Calculated properties

HSE06 run on MnPb2O3 (space group P-3m1) (remark: doubtful: the result may owe much to the strain of another method's geometry) finished: calculated band-gap energy = 0.00 eV
r2SCAN run on MoN (space group P63/mmc), +4.5% shear deformation between [0001] and [11-20] finished: mean nearest-neighbor separation = 2.116 Å, minimum distance from N to its nearest neighbors = 2.099 Å, longest N–neighbour distance in the first coordination sphere = 2.256 Å
SCAN run on VSn2S3Te3 (space group P3m1) finished: density of electronic states g(E) within roughly 0.2 eV on either side of the Fermi level = 0.481 states/eV per atom, DOS spin polarization near E_F = 39.74 %, highest spin magnetic moment among all atomic sites = 1.782 μB
r2SCAN run on D019 Co3W (space group P63/mmc), (0001) biaxial strain, ε = +1.2% (remark: doubtful) finished: volume = 11.5 A^3/atom; vs measured: unstrained Co3W (P63/mmc): volume 11.69 Å³/atom (diffraction)